crystal	symmetry	system	theory	result	expt.
K2ZnSiTe4	I-42m	-	DFT-PBEsol	C33 57.86 GPa; C44 10.19 GPa; highest Gamma-point phonon wavenumber of the calculated cell 345.4 1/cm; ν (Hill average) 0.257; polycrystalline P-wave velocity 2.826 km/s; S-wave velocity of the polycrystalline material 1.615 km/s	-
Ba2AgAs	No. 225	-	DFT-PBEsol	computed energy band gap 0.16 eV	-
La3MgN	P4/mmm	on the lattice of La3ZnN	DFT-r2SCAN	density of states within about 0.2 eV of the Fermi energy 0.763 states/eV per atom; free-carrier plasma energy averaged over all directions 4.142 eV; unscreened plasma energy in the basal plane 4.462 eV; c-axis unscreened plasma energy 3.411 eV; direction-averaged resistivity scaling figure of merit (ρ0λ) 13.49 10⁻¹⁶ Ω m²; basal-plane ρλ 11.35 10⁻¹⁶ Ω m²	-
scandium niobate	No. 30	fixed AlNbO4 cell	DFT-PBEsol	computed smallest valence-to-conduction band gap at the same k-point 3.113 eV	unstrained ScNbO4 (monoclinic wolframite-type, P2/c): band gap 4.8 eV (powder, UV-vis diffuse reflectance)